MoTiC2 (space group P-3m1) was studied in GGA-PBEsol, where its bulk resistivity at room temperature equals 59 μΩ cm. B2 YZn (ε_biax = -1% in the (001) plane) was studied in r²SCAN, where its bulk resistivity at room temperature equals 42 μΩ cm. As measured, unstrained YZn (β' (ordered beta-brass type), Pm-3m) has a resistivity of 30 μΩ cm (single crystal, 298 K, approximate value). Al1 Cu1 Pt1 (space group P3m1) was studied in r²SCAN, where its bulk resistivity at room temperature equals 9 μΩ cm. CrB-type CaSi (space group Cmcm) was studied in GGA-PBEsol, where its bulk resistivity at room temperature equals 32 μΩ cm. In experiments on it, the resistivity is 61.8 μΩ cm (CrB type, 300 K, four-point van der Pauw). Ba (space group I4/mmm) was studied in r²SCAN, where its bulk resistivity at room temperature equals 25 μΩ cm. Experimentally, Ba (Im-3m) has a resistivity of 36 μΩ cm (293 K). LuAl3 (space group Pm-3m) (on the lattice of ScAl3) was studied in r²SCAN, where its bulk resistivity at room temperature equals 5 μΩ cm. NbSiAs (space group P4/nmm) (at 6 GPa) was studied in GGA-PBEsol, where its bulk resistivity at room temperature equals 31 μΩ cm. In experiments on NbSiAs (P4/nmm) at ambient pressure, the resistivity is 410 μΩ cm (300 K). Within GGA-PBEsol, C1 Ti1 W1 (space group P3m1) (remark: doubtful) is found to have a bulk resistivity at room temperature of 67 μΩ cm.